[r2SCAN] Li3Nd2ErSe2S4 (P-3m1, trigonal): formation energy per atom = -2.01 eV per atom
[r2SCAN+rVV10] K2C2O4 (Pbam, orthorhombic): formation energy per atom = -1.72 eV per atom [experiment: formation enthalpy = -1347 kJ/mol (powder, 298.15 K, solution calorimetry)]
[PBE] Te (P6/mmm, hexagonal): formation energy per atom = 0.22 eV per atom [experiment: Te (amorphous): formation enthalpy = 2.7 kcal/mol (298 K, relative to crystalline Te)]
[HSE06] YInSe2 (R-3m): formation energy per atom = -1.47 eV per atom
[r2SCAN] BaCe2YbO6 (R3, rhombohedral): formation energy per atom = -3.48 eV per atom
[r2SCAN] MnVF6 (P2_1/c, monoclinic): formation energy per atom = -3.07 eV per atom
[r2SCAN] BePt(CN)2 (R3m): formation energy per atom = -0.07 eV per atom
[r2SCAN] Y2Co2SnC (Immm): formation energy per atom = -0.39 eV per atom